{"compound": "Al1 Cu2 Ga1 S2 Se2", "space_group": "C2, No. 5", "method": "HISS", "theoretical Eg (HISS) [eV]": 2.72, "theoretical difference between the lowest direct and fundamental band gaps (E_dir − Eg) in HISS [eV]": 0.00}
{"compound": "Al4 C4 Si1", "space_group": "Pnma, No. 62", "method": "HISS", "theoretical Eg (HISS) [eV]": 2.48, "theoretical difference between the lowest direct and fundamental band gaps (E_dir − Eg) in HISS [eV]": 0.03, "measured": "Al4 C4 Si1 (hexagonal wurtzite-type Al4 C4 Si1, P63mc): band gap 2.5 eV (phase modulated spectroscopic ellipsometry)"}
{"compound": "mercury cadmium oxide HgCd5O6", "space_group": "C2/m, No. 12", "method": "HISS", "theoretical Eg (HISS) [eV]": 1.09, "theoretical difference between the lowest direct and fundamental band gaps (E_dir − Eg) in HISS [eV]": 0.07}
{"compound": "cubic perovskite BaSnO3", "method": "HISS", "theoretical Eg (HISS) [eV]": 3.60, "theoretical difference between the lowest direct and fundamental band gaps (E_dir − Eg) in HISS [eV]": 0.41, "measured": "band gap 3.1 eV (perovskite)"}
{"compound": "barium silver oxide BaAg2O2", "space_group": "I4_1/amd, No. 141", "method": "HISS", "theoretical Eg (HISS) [eV]": 3.71, "theoretical difference between the lowest direct and fundamental band gaps (E_dir − Eg) in HISS [eV]": 0.00}
{"compound": "barium gallium selenide BaGa2Se4", "space_group": "Cccm, No. 66", "method": "HISS", "theoretical Eg (HISS) [eV]": 3.19, "theoretical difference between the lowest direct and fundamental band gaps (E_dir − Eg) in HISS [eV]": 0.11}
{"compound": "3R-AgInO2", "method": "HISS", "theoretical Eg (HISS) [eV]": 2.43, "theoretical difference between the lowest direct and fundamental band gaps (E_dir − Eg) in HISS [eV]": 0.99, "measured": "optical gap 2.1 eV (from a Tauc plot, at an unstated temperature, by diffuse reflectance, on a powder)"}
{"compound": "ordered Ga0.5Al0.5Sb", "space_group": "R3m, No. 160", "method": "HISS", "theoretical Eg (HISS) [eV]": 1.26, "theoretical difference between the lowest direct and fundamental band gaps (E_dir − Eg) in HISS [eV]": 0.00}
{"compound": "barium lanthanum indium oxide Ba6La2In4O15", "space_group": "Cc, No. 9", "method": "HISS", "theoretical Eg (HISS) [eV]": 4.73, "theoretical difference between the lowest direct and fundamental band gaps (E_dir − Eg) in HISS [eV]": 0.03}
{"compound": "sodium silver oxide NaAg3O2", "space_group": "Ibam, No. 72", "method": "HISS", "theoretical Eg (HISS) [eV]": 2.37, "theoretical difference between the lowest direct and fundamental band gaps (E_dir − Eg) in HISS [eV]": 0.00}
{"compound": "brownmillerite Ca2Al2O5", "method": "HISS", "theoretical Eg (HISS) [eV]": 6.27, "theoretical difference between the lowest direct and fundamental band gaps (E_dir − Eg) in HISS [eV]": 0.00}
{"compound": "Li2 Mg1 O4 Si1", "space_group": "Pc, No. 7", "method": "HISS", "theoretical Eg (HISS) [eV]": 7.96, "theoretical difference between the lowest direct and fundamental band gaps (E_dir − Eg) in HISS [eV]": 0.15}
{"compound": "cadmium beryllium selenide Cd3BeSe4", "space_group": "I-42m, No. 121", "method": "HISS", "theoretical Eg (HISS) [eV]": 2.47, "theoretical difference between the lowest direct and fundamental band gaps (E_dir − Eg) in HISS [eV]": 0.00}
{"compound": "Cu2 S4 Si1 Zn1", "space_group": "Pc, No. 7", "method": "HISS", "theoretical Eg (HISS) [eV]": 3.68, "theoretical difference between the lowest direct and fundamental band gaps (E_dir − Eg) in HISS [eV]": 0.00, "measured": "Cu2 S4 Si1 Zn1 (orthorhombic, wurtzite-derived, Pmn21): band gap 3.25 eV"}
{"compound": "As1 Na1 S2", "space_group": "P2_1/c, No. 14", "method": "HISS", "theoretical Eg (HISS) [eV]": 2.16, "theoretical difference between the lowest direct and fundamental band gaps (E_dir − Eg) in HISS [eV]": 0.00, "measured": "band gap 2.23 eV"}
{"compound": "scandium indium selenide ScInSe2", "space_group": "R-3m, No. 166", "method": "HISS", "theoretical Eg (HISS) [eV]": 0.58, "theoretical difference between the lowest direct and fundamental band gaps (E_dir − Eg) in HISS [eV]": 1.23}